Computed values

DFT-r2SCAN predicts that BaZnF4 [Cmc2_1] has an isotropic shear modulus of 27.3 GPa, an isotropic Young's modulus of 71.4 GPa, an isotropic Poisson's ratio of 0.307, an elastic constant C11 of 139 GPa, an elastic constant C12 of 44.6 GPa and an elastic constant C13 of 67.3 GPa. When Cd (P63/mmc) is measured, the shear modulus is 24.8 GPa (single crystal, maximum over crystal directions), the Young's modulus is 62.27 GPa (298 K), the Poisson's ratio is 0.309 (single crystal, Hill average of measured single-crystal constants), the C11 is 115.8 GPa (hcp, single crystal), the C12 is 39.3 GPa (hcp, 293 K) and the C13 is 40.6 GPa (single crystal, 298 K). PBE0 gives hcp Cd an isotropic shear modulus of 32.9 GPa, an isotropic Young's modulus of 81.5 GPa, an isotropic Poisson's ratio of 0.238, an elastic constant C11 of 125 GPa, an elastic constant C12 of 33.6 GPa and an elastic constant C13 of 33.3 GPa. In experiments on V (Im-3m), the shear modulus is 47.85 GPa, the Young's modulus is 131 GPa (bcc, 298 K), the Poisson's ratio is 0.363 (bcc), the C11 is 227.9 GPa (single crystal, 293 K, ultrasonic) and the C12 is 119 GPa (single crystal, 300 K). AM05 gives V [Im-3m] an isotropic shear modulus of 37.3 GPa, an isotropic Young's modulus of 105 GPa, an isotropic Poisson's ratio of 0.411, an elastic constant C11 of 293 GPa, an elastic constant C12 of 148 GPa and an elastic constant C13 of 148 GPa. In the lab, CdGeAs2 (I-42d) shows a shear modulus of 28 GPa, a Young's modulus of 76.2 GPa, a Poisson's ratio of 0.32, a C11 of 94.5 GPa (chalcopyrite, single crystal, 290 K, ultrasonic wave velocity), a C12 of 59.6 GPa (chalcopyrite, single crystal, 290 K, ultrasonic wave velocity) and a C13 of 59.7 GPa (chalcopyrite, single crystal, 290 K, ultrasonic wave velocity). optB88-vdW predicts that chalcopyrite CdGeAs2 [I-42d] has an isotropic shear modulus of 26.4 GPa, an isotropic Young's modulus of 68.1 GPa, an isotropic Poisson's ratio of 0.290, an elastic constant C11 of 79.8 GPa, an elastic constant C12 of 41.5 GPa and an elastic constant C13 of 43.1 GPa. Measurements on AlO(OH) (Pnma) find a shear modulus of 117.2 GPa (by Brillouin spectroscopy, on a single crystal). DFT-r2SCAN predicts that diaspore (AlO(OH)) has an isotropic shear modulus of 124 GPa, an isotropic Young's modulus of 294 GPa, an isotropic Poisson's ratio of 0.187, an elastic constant C11 of 346 GPa, an elastic constant C12 of 93.3 GPa and an elastic constant C13 of 71.6 GPa. Experimentally, Zn (P63/mmc) has a shear modulus of 43.4 GPa (293 K), a Young's modulus of 94 GPa (hcp), a Poisson's ratio of 0.25 (hcp), a C11 of 163 GPa (hexagonal, single crystal), a C12 of 34.2 GPa (single crystal, 298 K, adiabatic) and a C13 of 50.1 GPa (single crystal, 298 K, adiabatic). PBE+D3 predicts that hcp Zn [P6_3/mmc] has an isotropic shear modulus of 45.6 GPa, an isotropic Young's modulus of 116 GPa, an isotropic Poisson's ratio of 0.270, an elastic constant C11 of 190 GPa, an elastic constant C12 of 52.6 GPa and an elastic constant C13 of 63.3 GPa. As measured, Hf2SnC (P63/mmc) has a Young's modulus of 237 GPa (211 MAX phase). DFT-r2SCAN predicts that Hf2SnC MAX phase has an isotropic shear modulus of 95.5 GPa, an isotropic Young's modulus of 237 GPa, an isotropic Poisson's ratio of 0.239, an elastic constant C11 of 265 GPa, an elastic constant C12 of 72.9 GPa and an elastic constant C13 of 103 GPa. DFT-PBEsol gives spinel CdCr2Se4 an isotropic shear modulus of 25.7 GPa, an isotropic Young's modulus of 69.2 GPa, an isotropic Poisson's ratio of 0.348, an elastic constant C11 of 98.7 GPa, an elastic constant C12 of 64.2 GPa and an elastic constant C13 of 64.2 GPa.